First-principles data

Q: What does PBEsol give for elemental silicon-II(001) surface (16.5 Å film)?
A: The calculated VBM–CBM gap is 0.00 eV.
Experiment gives bulk Si (diamond, Fd-3m) a band gap of 1.14 eV (298 K).

Q: What does HSE06@PBE give for rutile germanium(IV) oxide(100) surface (8.9 Å film)?
A: The calculated VBM–CBM gap is 3.95 eV.
In experiments on bulk GeO2 (rutile, P42/mnm), the optical gap is 5.35 eV (direct-allowed transition).

Q: What does r²SCAN give for Hf2Ag (space group I4/mmm)?
A: The calculated VBM–CBM gap is 0.00 eV.

Q: What does PBE give for ordered Sn0.25Si0.75 (space group P-4m2)?
A: The calculated VBM–CBM gap is 0.22 eV.

Task: estimate the r2SCAN+D3(BJ)-ATM result for ordered Ge0.5Si0.5P (space group Cm).
Answer: calculated VBM–CBM gap 1.11 eV

Q: What does HSEsol give for a (110) film of caesium iodide (CsI) (about 11 Å thick, with Rb for the outermost Cs)?
A: The calculated VBM–CBM gap is 4.27 eV.

Task: estimate the PBE result for zinc-blende Si0.5Ge0.5(110) surface (7.9 Å film, hydrogen-capped).
Answer: calculated VBM–CBM gap 1.40 eV
Measurements on Si0.5Ge0.5 (alloy, amorphous) find an optical gap of 1.43 eV (film, hydrogenated a-Si,Ge:H, about 50 at.% Ge, magnetron sputtered, Tauc plot).

Task: estimate the LDA result for Pb3SSeTe(11-20) surface (space group P3m1) (4.3 Å film).
Answer: calculated VBM–CBM gap 1.41 eV

Task: estimate the HSE06@PBE result for a sheet of alpha-germanium(II) sulfide (2 layers).
Answer: calculated VBM–CBM gap 2.01 eV
When GeS (Pnma) is measured, the band gap is 1.6 eV (nanostructure, 60 layers, absorption edge).

Q: What does WC give for L12 Ag3Mg(111) surface (9.4 Å film)?
A: The calculated VBM–CBM gap is 0.00 eV.

Q: What does PBEsol give for the (11-20) surface of InAlPSb (space group R3m) (8.4 Å film)?
A: The calculated VBM–CBM gap is 0.87 eV.

Task: estimate the LDA result for a sheet of α-SnSe (space group Pnma) (2 layers).
Answer: calculated VBM–CBM gap 0.72 eV
Experiment gives SnSe (alpha phase monolayer, staggered black-phosphorus type, Pnma) a band gap of 2.12 eV (monolayer, film, 4.2 K, scanning tunneling spectroscopy).

Task: estimate the PBE0@PBE result for MgSnO2 (space group P21/m).
Answer: calculated VBM–CBM gap 3.28 eV

Q: What does optB88-vdW give for a sheet of Mo2S3Se (space group P21/m) (3 layers)?
A: The calculated VBM–CBM gap is 0.98 eV.
Measurements on Mo2S3Se (alloy, P63/mmc) find an optical gap of 1.79 eV (1 layer, photoluminescence).

Task: estimate the PBEsol result for the (101) facet of bismuth oxytelluride (Bi2O2Te) (space group I4/mmm) (11.5 Å film).
Answer: calculated VBM–CBM gap 0.54 eV

Q: What does HSE06 give for a sheet of WSSe (space group R3m) (3 layers)?
A: The calculated VBM–CBM gap is 0.82 eV.
In the lab, WSSe (R3m) shows an optical gap of 1.77 eV (film, 1 layer, 295 K, micro-photoluminescence peak).

Q: What does PBE give for ordered ZnTe0.75S0.25 (space group P-43m)?
A: The calculated VBM–CBM gap is 0.96 eV.

Task: estimate the HSE06 result for MnMgS2(010) surface (space group Cm) (5.5 Å film) (remark: not the ground state).
Answer: calculated VBM–CBM gap 2.24 eV

Q: What does PBE give for a (010) film of SnPd (about 8 Å thick, with Ag for the outermost Pd)?
A: The calculated VBM–CBM gap is 0.00 eV.

Q: What does PBE give for the (100) facet of tin(IV) oxide (SnO2) (space group P4_2/nmc) (7.2 Å film)?
A: The calculated VBM–CBM gap is 0.38 eV.
In the lab, SnO2 (P42/mnm) shows a band gap of 3.6 eV (n-type).

Task: estimate the PBE0@PBE result for a sheet of cadmium dichloride (CdCl2) (space group P-4m2) (2 layers) (remark: doubtful: the cell may not be fully relaxed).
Answer: calculated VBM–CBM gap 5.50 eV
When bulk CdCl2 (phase not stated) is measured, the band gap is 6.7 eV (35 K, approximate, onset of interband transition above exciton peak, reflectance).

Q: What does rSCAN give for hcp copper(0001) surface (space group P6_3/mmc) (19.1 Å film)?
A: The calculated VBM–CBM gap is 0.00 eV.
When bulk Cu (phase not stated) is measured, the band gap is 0 eV (a metal, no gap).

Task: estimate the PBE result for ordered Hf0.75Zr0.125Ti0.125O2 (space group Amm2).
Answer: calculated VBM–CBM gap 3.39 eV

Q: What does HSE03 give for wurtzite CdTe (space group P63mc)?
A: The calculated VBM–CBM gap is 1.45 eV.
As measured, CdTe (P63mc) has a band gap of 1.47 eV (film, UV-Vis absorption).